DFT results

| formula | space group | case | functional | remark | result | measured |
|---|---|---|---|---|---|---|
| PtSrBa | F-43m | platinum-site copper (CuPt), 1-in-8 replacement | GGA-PBEsol | doubtful | substitutional energy 2.06 eV | - |
| Zn5Pt6Zr | C2/m | - | HSE06 hybrid DFT | - | electronic DOS in a window of about ±0.4 eV centered on the Fermi energy 0.195 states/eV per atom | - |
| AlZnY2 | Fm-3m | zinc-site magnesium (MgZn), 1-in-8 replacement | r²SCAN+D3(BJ)-ATM | - | substitutional energy 0.32 eV | - |
| Lu2Si2O7 | P41212 | neutral O vacancy (site 2 of 4), 44-atom cell | HSE06 hybrid DFT | - | computed width of the largest electronic gap close to E_F 4.049 eV; computed HOMO-LUMO gap 4.049 eV | undoped Lu2Si2O7 (C2/m): optical gap = 7.15 eV (10 K, exciton peak in synchrotron VUV luminescence excitation) |
| NaCl-type uranium antimonide | - | (001) surface plane, 12.2 Å thick | PBEsol+SOC | - | electronic DOS in a window of about ±0.2 eV centered on the Fermi energy 2.913 states/eV per atom; largest single-site spin moment (m_max) 2.142 μ_B; largest magnitude of the atomic orbital moment μ_L 2.851 μ_B | - |
| Sn3ZnMg4 | P4/mmm | - | GGA-PBEsol | - | ΔH_f -0.13 eV atom⁻¹ | - |
| In3La5O | Fmmm | indium-site tin (SnIn) (9-fold site), 1-in-12 replacement | r2SCAN meta-GGA | - | electronic DOS in a window of about ±0.4 eV centered on the Fermi energy 0.845 states/eV per atom | - |
| ZnCsAs | P-6m2 | (11-20) surface plane, 6.3 Å thick | r2SCAN meta-GGA | - | computed smallest direct gap 1.435 eV | - |
| AlGa4La | Cmcm | - | HSE06 hybrid DFT | - | computed band gap 0.00 eV | - |
| PbSnZn4Ge2As8 | C2 | - | DFT-LDA | doubtful: it includes the strain energy of another functional's geometry | mixing energy relative to Zn2SnGeAs4 and Zn2PbGeAs4 in the I-4 structure 0.717 meV per atom | - |
| HgCd5S4Se2 | P3m1 | neutral sulfur vacancy (VS) (site 4 of 4), 36-site supercell, all Δμ = 0 relative to the elemental phases | GGA-PBEsol | - | formation energy E_f 2.74 eV | - |
| Li2NbF6 | P-31m | - | r²SCAN+SOC | - | electronic DOS in a window of about ±0.2 eV centered on the Fermi energy 1.330 states/eV per atom | - |
| Ti2Te | I4/mmm | (101) surface, 13.0 Å film | LDA+SOC | - | vacuum work function 3.11 eV | - |
| Fe4Mn | Fmmm | (010) surface plane, 7.8 Å thick | MACE-MPA-0 (machine-learned potential) | - | specific surface energy 2.43 J m⁻² | - |
| MoLi4O5 | P-1 | oxygen-site hydrogen (HO) (site 2 of 5), 1-in-20 replacement | r2SCAN meta-GGA | - | length of lattice vector a 5.033 Å; b lattice parameter 5.122 Å; lattice constant c 7.686 Å; average nearest-neighbor distance at the 6-coordinate dopant site 2.157 Å; relative variation of the volume per atom 0.472 % | - |
| Al11ZnTi4 | P4mm | aluminum-site gallium (GaAl) (site 6 of 7), dopant: Ga, 9.09% | MS1 | - | electronic DOS in a window of about ±0.4 eV centered on the Fermi energy 0.338 states/eV per atom | - |